Calculated properties

formula  symmetry  system  method  remark  result  experiment
PbZrO3  Amm2  -  PBE  -  calculated lowest direct band-gap energy E_dir 2.921 eV  -
NiCo2Te4  Fd-3m  -  r²SCAN  -  density of states within about 0.4 eV of the Fermi energy 0.414 states/eV per atom  -
SnPt2Se6  P-3m1  -  PET-OMat-S (machine-learned potential)  doubtful: it includes the strain energy of another functional's geometry  enthalpy of formation -0.4 eV per atom  -
AuCrO2  C2/m  -  PBEsol  -  total magnetic moment per atom 0.0 Bohr magnetons per atom  -
Ti2IrPtSi4  Pm  (100) in-plane biaxial strain of +3%  PBE  -  density of states within about 0.2 eV of the Fermi energy 0.513 states/eV per atom  -
rock-salt ScSb  Fm-3m  -  PBEsol  -  density of states within about 0.2 eV of the Fermi energy 0.184 states/eV per atom; mean Fermi speed 6.847 10⁵ m/s; unscreened plasma energy averaged over polarisation directions 3.065 eV; bulk resistivity × MFP, directional mean 36.72 10⁻¹⁶ Ω m²  -
In2GaAlP4  P-4m2  +1% biaxial strain in the (001) plane  GW (G0W0@PBE)  -  calculated energy gap 1.9 eV  unstrained Al0.25Ga0.25In0.5P (alloy, F-43m): band gap 2.25 eV (disordered alloy, at direct-indirect crossover composition)
ZrSnSe4  I-4  -  PBEsol  -  calculated lowest direct band-gap energy E_dir 1.065 eV  -
Zr4Al2CN  P-3m1  -  PBEsol  -  lattice parameter a 3.264 Å; unit cell dimension c 14.35 Å; crystal density 5.579 g/cm3; mean nearest-neighbor separation 2.444 Å; shortest center-to-vertex distance in the Zr coordination polyhedron 2.254 Å; d_max from Zr to its first coordination shell 2.270 Å  -
C3Si  P3m1  -  HSE06  -  calculated energy gap 2.2 eV  -
Ti7NiSi8  Pm  -2.25% (001) biaxial strain, out-of-plane dimension fixed  PBE  -  density of states within about 0.4 eV of the Fermi energy 0.560 states/eV per atom; energy relative to the unstrained structure 16.07 meV/atom; mean in-plane normal stress in the tension-positive convention -8.346 GPa  -
Mo6PtAl  Pm-3  -  SevenNet-0 (machine-learned potential)  -  atomic volume 16 Å^3/atom  -
Pt5PdGe2Si  Amm2  at 6 GPa  PBEsol  -  density of states within about 0.2 eV of the Fermi energy 0.212 states/eV per atom  -
Sb2PAs  P213  -  PBE  -  crystal density 4.973 g/cm3; mean nearest-neighbor separation 2.644 Å; lattice parameter a 7.757 Å; mean distance between the antimony site and the 4 closest atoms 2.786 Å  -
NbTi3O8  Pmm2  +2.4% (010) biaxial strain, out-of-plane dimension fixed  r²SCAN  doubtful  density of states within about 0.4 eV of the Fermi energy 0.336 states/eV per atom  -
HfOS  P213  +1.5% biaxial strain in the (001) plane  PBEsol  -  atomic volume 15 Å^3/atom  -
L10 CoPt  -  -  revPBE  -  total magnetic moment per atom 1.1 Bohr magnetons per atom  net moment 1.2 μB/atom
Ga5AlP4As2  P3m1  -  GFN1-xTB (tight binding)  -  wavenumber of the lowest-lying optical phonon at the Brillouin zone centre (negative if imaginary) 33.16 cm-1  -
CoZn5O6  Cm  -  MACE-MPA-0 (machine-learned potential)  not the ground state  B0 131 GPa  -
LiC12  P6/mmm  [1-100] axis strained uniaxially by +2.4%  r²SCAN  -  density of states within about 0.4 eV of the Fermi energy 0.124 states/eV per atom  -
Ba2FeNbO6  Pmm2  -  WC  -  density of states within about 0.2 eV of the Fermi energy 0.244 states/eV per atom; spin polarization near EF -50.90 %; highest spin magnetic moment among all atomic sites 3.421 μB  -
Na3Cl2I  P-3m1  -  PBE  -  B0 21 GPa  -
TaNbAsP  Cm  -  SevenNet-l3i5 (machine-learned potential)  -  wavenumber of the lowest-lying optical phonon at the Brillouin zone centre (negative if imaginary) 106.0 cm-1  -
ordered MnSe0.5Te0.5  Cm  +2% (010) biaxial strain, out-of-plane dimension fixed  PBEsol  -  highest spin magnetic moment among all atomic sites 4.084 μB; energy relative to the unstrained structure 5.198 meV/atom; mean in-plane normal stress in the tension-positive convention 1.694 GPa  -
A15 Mo3Ga  Pm-3n  +1.5% biaxial strain in the (001) plane  MACE-MPA-0 (machine-learned potential)  -  energy relative to the unstrained structure 9.916 meV/atom; mean in-plane normal stress in the tension-positive convention 6.670 GPa  -
HfPt2Se6  P-3m1  [1-100] axis strained uniaxially by +1%  PBE+D3(BJ)  -  lattice parameter a 3.761 Å; unit cell dimension c 15.98 Å; crystal density 8.902 g/cm3; mean nearest-neighbor separation 2.569 Å; shortest center-to-vertex distance in the Hf coordination polyhedron 2.675 Å; d_max from Hf to its first coordination shell 2.683 Å  -
defect chalcopyrite ZnAl2Se4  -  [001] axis strained uniaxially by -2%  PET-OMat-S (machine-learned potential)  -  energy relative to the unstrained structure 1.295 meV/atom; uniaxial normal stress (compression negative) -0.811 GPa  -
Ca2BiNbO6  I4/m  fixed Sr2BiNbO6 cell  r²SCAN  -  mean nearest-neighbor separation 2.144 Å; mean distance between the calcium site and the 8 closest atoms 2.752 Å  -
Sn3Ge5Se7Te  Pm  +5.4% shear strain between [100] and [010]  rev-vdW-DF2  -  mean nearest-neighbor separation 2.647 Å; shortest center-to-vertex distance in the Se coordination polyhedron 2.558 Å; d_max from Se to its first coordination shell 2.828 Å  -
MgTaNbO6  P42nm  -  PBEsol  -  enthalpy of formation -2.9 eV per atom  -
YbMg2Sb2  P-3m1  +1.5% biaxial strain in the (0001) plane  HSE06  4f levels left out  calculated lowest direct band-gap energy E_dir 1.700 eV  -
FeNiBr4  C2/m  fixed FeNiCl4 cell  vdW-DF-cx  -  total magnetic moment per atom 1.0 Bohr magnetons per atom  -